According to TPSS, ordered Cd₀.₇₅Hg₀.₂₅Se [#160] (remark: doubtful: it includes the strain energy of another functional's geometry) has an E_form of -0.5 eV atom⁻¹.
At the r2SCAN level, cubic perovskite BaMoO3 [Pm-3m] (+3.6% biaxial strain in the (001) plane) shows a frequency of the lowest Γ-point optical mode (negative values denote imaginary frequencies) of 126.3 cm⁻¹.
At the PBEsol+DMFT level, TiZn2 [P-62m] (on the lattice of ScZn2) shows a largest long-lived d-shell local moment in the paramagnetic state of 0.475 μ_B, a max. d-shell μ_inst of 1.845 μ_B and an effective mass enhancement of 1.403.
At the r2SCAN0 level, ZnAlPO [Pca21] shows a theoretical energy band gap of 3.2 eV.
At the optB88-vdW level, PtRhFeV [#47] (ε_[001] = -0.5%, uniaxial) (remark: doubtful) shows a density of states within about 0.2 eV of the Fermi energy of 0.565 states/eV per atom, an average v_F of 3.612 10⁵ m/s, a spin polarization near the Fermi level of -66.84 % and a max. atomic spin moment m_s of 2.674 μ_B.
At the PET-OMat-S (machine-learned potential) level, ScLaCS [#160] shows a frequency of the lowest Γ-point optical mode (negative values denote imaginary frequencies) of 122.5 cm⁻¹.
According to B1WC, TiMgN₂ [#166] has a theoretical energy band gap of 1.4 eV.
According to vdW-DF3-opt2, wurtzite BP has an E_form of -0.4 eV atom⁻¹. In experiments on BP (F-43m), the formation enthalpy is -115.5 kJ/mol (298 K, fluorine combustion calorimetry).
According to PET-OMat-S (machine-learned potential), ZrCo₂Ge₂ [#139] ((110) plane strained biaxially by +0.8%) has a frequency of the lowest Γ-point optical mode (negative values denote imaginary frequencies) of 123.7 cm⁻¹.
At the HSE06+D3(BJ) level, ordered AuBr₀.₅I₀.₅ [#113] (at 2 GPa) (remark: without LO-TO splitting) shows a highest-frequency Γ mode without LO–TO splitting of 248 cm⁻¹.
At the LDA level, In₃NAs₂ [#156] shows a cell volume per atom of 23 Å³/atom.
According to optB88-vdW, ordered In₀.₂₅Al₀.₇₅N [#6] ((010) plane strained biaxially by +1%) has a theoretical E_g^dir of 2.046 eV.
At the DD-RSH-CAM+SOC level, Sr2Ca4TeSeS4 [C2] shows a theoretical energy band gap of 3.4 eV.
According to r2SCAN+D3(BJ), Ga5Al3TeSe7 [P3m1] (-1.5% biaxial strain in the (0001) plane) has a frequency of the lowest Γ-point optical mode (negative values denote imaginary frequencies) of 12.12 cm⁻¹.
According to HISS, Zn₂CaP [#8] (lattice fixed to that of CaAu₂P) has a density of states within about 0.2 eV of the Fermi energy of 0.303 states/eV per atom and an average v_F of 6.453 10⁵ m/s.
At the PET-OMAD-S (machine-learned potential) level, Ga₆AuLa [#123] shows a frequency of the lowest Γ-point optical mode (negative values denote imaginary frequencies) of 30.62 cm⁻¹.